Calculated properties

## NbCo2Cu (P4/mmm)
r²SCAN results
remark: The state that began with all its spins parallel has lost its moments, and lies 14 meV per spin above this order in r2SCAN, which is far less than parallel spins do in the model. So its spins don't follow the model, and none of these values can be relied on
Néel temperature: 276 K
mean-field estimate of the ordering temperature: 348 K
ΘCW: -869 K
magnon band width: 336 meV
maximum magnon velocity v_max: 150 km s⁻¹
min. magnon speed: 100 km s⁻¹

## monoclinic FeNi6Pt2 (C2/m)
r2SCAN + SOC results
orbital contribution to the Fe magnetic moment with spins oriented along [1 0 0.30]: 0.053 μB
orbital contribution to the Pt magnetic moment with spins oriented along [1 0 0.30]: 0.092 μB
orbital contribution to the Fe magnetic moment with spins oriented along [0.05 0 1]: 0.050 μB
orbital contribution to the Pt magnetic moment with spins oriented along [0.05 0 1]: 0.070 μB

## rhombohedral NaCa3RhO6 (R-3c)
r2SCAN shifted to the HSE06 gap results
α at 589 nm (direct transitions only): 11 per μm

## alpha-quartz SiO2 (P3221), Al on Si's site next to C on O's site
HSE results
remark: Al_Si–C_O(-1) is lower with its parts further apart
(1-/2-) double acceptor level above the valence band: 6.08 eV
(1-/2-) double acceptor level below the conduction band: 1.73 eV

## orthorhombic Y2PtZn5 (Cmcm)
r²SCAN results
zz component of the Pt electric-field-gradient tensor in its principal axis system: 30.2 ×10²¹ V/m²
ηQ(Pt): 0.07

## tetragonal Ta2Nb5Au (I4/mmm), 197Au Mössbauer spectrum
r²SCAN results
gold quadrupole splitting Δ: -0.05 mm/s
zz component of the Au electric-field-gradient tensor in its principal axis system: -0.43 ×10²¹ V/m²
ηQ(Au): 0.00

## tetragonal Ir2ZnIn (P4/mmm), 193Ir Mössbauer spectrum
r²SCAN results
iridium quadrupole splitting Δ: 0.07 mm/s
zz component of the Ir electric-field-gradient tensor in its principal axis system: 0.43 ×10²¹ V/m²
ηQ(Ir): 0.00

## Ag2ZnSnTe4 (I-4)
GW (G₀W₀@r2SCAN) results
calculated band gap Eg: 0.97 eV

## beta-AgI (P63mc), on the r2SCAN+rVV10 structure
G₀W₀@r2SCAN, plus r2SCAN's shift by spin-orbit coupling results
calculated minimum direct band gap: 2.92 eV
experiment: band gap 2.8 eV

## 3R-calcium disilicide
HSE06 + SOC results
thermopower S (undoped, a direction, 300 K): -51 uV/K
thermopower S (undoped, a direction, 600 K): -89 uV/K
thermopower S (undoped, a direction, 900 K): -109 uV/K
intrinsic Seebeck coefficient along the c axis at 300 K: -7 uV/K
intrinsic Seebeck coefficient along the c axis at 600 K: -10 uV/K
intrinsic Seebeck coefficient along the c axis at 900 K: -8 uV/K

## triclinic ordered Hf0.875Zr0.125O2 (P-1), nitrogen-for-oxygen substitution (NO), site 2i at 0.39 0.85 0.98, in the growth that favours it most
r2SCAN with HSE06 band edges results
remark: further charges may be stable
defect formation energy of the +2 charge state for EF at the valence band edge: -0.03 eV
defect formation energy of the 0 charge state for EF at the valence band edge: 2.54 eV
defect formation energy of the -1 charge state for EF at the valence band edge: 3.99 eV

## orthorhombic YCoGa (Pnma)
r2SCAN + SOC results
orbital moment per Y atom (M ∥ a): -0.006 μB

## Fr4HgSb2 (R-3m)
r2SCAN+rVV10 shifted to the HSE06 gap results
α at 589 nm (direct transitions only): 8.0 per μm

## orthorhombic osmium(VI) fluoride
r2SCAN+rVV10 results
size of the spin moment per osmium atom with spin-orbit interaction included: 0.84 μB

## Co8Ir (I4/mmm)
r2SCAN + SOC results
local orbital moment on Ir for spin quantisation along the c axis: 0.140 μB
orbital moment per Ir atom (M ∥ a): 0.146 μB

## Ag2SeO3 (P21/c), Cl on O's site, site 4e at 0.27 0.53 0.31, in equilibrium with the phases into which the crystal would decompose
r2SCAN with HSE06 band edges results
defect formation energy of the +1 charge state for EF at the valence band edge: -0.33 eV